Computed values

Formula; Space group; Case; Functional; Average volume per atom [Å^3/atom]; expt.
AlN; -; at p = 10 GPa; MEAM (force field); 10.0; AlN (P63mc) at ambient pressure: volume 10.43 Å³/atom (diffraction)
MgO; -; -1.2% isotropic strain within the (001) plane; PET-OMAD-S (machine-learned potential); 9.2; unstrained MgO (Fm-3m): volume 9.35 Å³/atom (300 K, diffraction)
rock-salt PbSe; Fm-3m; -; LDA; 27.0; volume 28.45 Å³/atom (120 K, diffraction)
Ba3PbSe4; Pm-3m; -; PET-OMAD-S (machine-learned potential); 33.7; -
ordered Si₀.₅Ge₀.₅; P6̄m2, hexagonal; -; r²SCAN; 21.3; -
GaSb; -; at p = 0.5 GPa; CHGNet 0.3.0+D3(BJ) (machine-learned potential); 27.9; -
NaCl; -; at p = 2 GPa; PBE+D3(BJ); 20.6; NaCl (Fm-3m) at ambient pressure: volume 22.19 Å³/atom (diffraction)
ordered Ge₀.₇₅Si₀.₂₅; P4̄m2, tetragonal; -; GGA-PBEsol; 22.0; -
TiRuAgCu; I-4m2; -; RPBE; 15.0; -
HfNbC₂; P3̄m1, trigonal; -; r²SCAN; 12.5; -
Ga₂AlAs₂Sb; I4̄m2, tetragonal; -; MACE-MPA-0 (machine-learned potential); 25.4; -
GaAlP2; P3m1; -1% biaxial strain in the (0001) plane; PBEsol+D3; 20.0; -
NaNO₂; Imm2, orthorhombic; -0.5% isotropic strain within the (010) plane; LDA; 12.0; unstrained NaNO2 (Imm2): volume 13.83 Å³/atom (diffraction)
CaZn₂Sb₂; P3̄m1, trigonal; -2% isotropic strain within the (0001) plane; r²SCAN; 24.8; unstrained CaZn2Sb2 (P-3m1): volume 25.50 Å³/atom (diffraction)
cubic perovskite LiBaF₃; -; [001] axis strained uniaxially by +3%; LDA; 12.0; -
α-Zr; P63/mmc; -; GGA-PBEsol; 22.5; volume 23.28 Å³/atom (diffraction)
CsAu; Pm3̄m, cubic; +1.2% isotropic strain within the (110) plane; GGA-PBEsol; 36.3; unstrained CsAu (Pm-3m): volume 38.71 Å³/atom (diffraction)
TaWSi₄; P4/mmm, tetragonal; -; r²SCAN; 13.9; -
HfTaN₂; P6̄m2, hexagonal; -; r²SCAN; 11.1; -
LaAu; Cmcm, orthorhombic; -; PET-OMat-S (machine-learned potential); 27.9; -
RhSe₂; P4₂/mnm, tetragonal; -; PET-OMAD-S (machine-learned potential); 20.1; RhSe2 (Pa-3): volume 17.84 Å³/atom (diffraction)
GaAlPSb; Pmm2; -2.4% uniaxial strain along [010]; TPSS; 24.5; -
YPtSb; F4̄3m, cubic; -; SCAN; 23.3; volume 23.05 Å³/atom (diffraction)
CaO; -; +2.4% isotropic strain within the (001) plane; rigid-ion Morse (force field); 14.2; unstrained CaO (Fm-3m): volume 13.94 Å³/atom (298 K, diffraction)